When GeC [P3m1, No. 156] ((0001) in-plane biaxial strain of -4.5%) is calculated with PBEsol, the atomic volume is 11.0 Å3/atom.
When CdS [P63mc, No. 186] is calculated with optB88-vdW, the atomic volume is 26.5 Å3/atom. Experimentally, CdS (F-43m) has a volume of 24.81 Å³/atom (diffraction).
We ran PBEsol on Mg2Co3Ni3C2 [P4mm, No. 99] and found that its atomic volume is 10.5 Å3/atom.
When tetragonal Ruddlesden-Popper Sr3Hf2O7 [I4/mmm, No. 139] (under an applied pressure of 1.5 GPa) is calculated with r2SCAN, the atomic volume is 14.5 Å3/atom.
When CuZn3O4 [P3m1, No. 156] is calculated with PBE, the atomic volume is 12.3 Å3/atom.
We ran PET-OMat-S (machine-learned potential) on Cr3CoAs4 [P2/m, No. 10] and found that its atomic volume is 15.7 Å3/atom.
When CsKY2Cd2N4 [I-42m, No. 121] ((001) in-plane biaxial strain of +1.6%) is calculated with PET-MAD-S 1.6 (machine-learned potential), the atomic volume is 24.5 Å3/atom.
When CdZn2S2Se [I-4m2, No. 119] ([100] axis strained uniaxially by +1%) is calculated with PBEsol, the atomic volume is 22.1 Å3/atom.
When SrZrIn3Sn3 [P4mm, No. 99] is calculated with PBE, the atomic volume is 26.2 Å3/atom.
We ran MACE-MPA-0 (machine-learned potential) on Co2PtCu4 [R3m, No. 160] and found that its atomic volume is 12.5 Å3/atom.
We ran PET-OMAD-S (machine-learned potential) on TiNbN2 [I41/amd, No. 141] and found that its atomic volume is 9.9 Å3/atom.
We ran SevenNet-l3i5 (machine-learned potential) on TaZn2 [Fd-3m] and found that its atomic volume is 15.0 Å3/atom.
We ran r2SCAN on ZrP2S6 [Fdd2, No. 43] and found that its atomic volume is 27.9 Å3/atom.
When ZrGe2SiO8 [Cmmm, No. 65] ((001) in-plane biaxial strain of -1.6%) is calculated with rigid-ion Morse (force field), the atomic volume is 9.7 Å3/atom.
When Hf2ZrSe6 [P-31m, No. 162] (under an applied pressure of 3 GPa) is calculated with PET-MAD-S 1.6+D3(BJ) (machine-learned potential), the atomic volume is 23.3 Å3/atom.
When Zr2CS MAX phase is calculated with MACE-MPA-0 (machine-learned potential), the atomic volume is 15.5 Å3/atom. When it is measured, the volume is 15.12 Å³/atom (diffraction).
We ran PET-OMAD-S (machine-learned potential) on orthorhombic PtSi and found that its atomic volume is 14.9 Å3/atom. In the lab, it shows a volume of 14.79 Å³/atom (diffraction).
When Pb2ZrTiO6 [Pmm2] (+2.4% biaxial strain in the (001) plane) is calculated with PBE, the atomic volume is 14.4 Å3/atom.
When Co2Pd2SiGe [P3m1] is calculated with PBEsol, the atomic volume is 12.7 Å3/atom.
We ran PBEsol on rhombohedral Ba2BiTaO6 ((0001) in-plane biaxial strain of +2%) and found that its atomic volume is 16.0 Å3/atom.
We ran SevenNet-l3i5 (machine-learned potential) on TaNbSb2O10 [Pm, No. 6] and found that its atomic volume is 14.2 Å3/atom.
When CdHgSSe [R3m, No. 160] is calculated with optB88-vdW, the atomic volume is 28.3 Å3/atom.
We ran PBEsol on ordered Hg0.5Zn0.5S [P3m1, No. 156] and found that its atomic volume is 22.2 Å3/atom.
We ran r2SCAN on In5GaN4As2 [P31m, No. 157] and found that its atomic volume is 18.4 Å3/atom.